How well do first-principles methods describe Yb5Fe4Al17Si6 (P4/mmm)?

### Volume
| source | value | notes |
|---|---|---|
| DFT (r2SCAN) | 16.22 Å³/atom | calculated |
| experiment | 16.50 Å³/atom | 296 K, diffraction |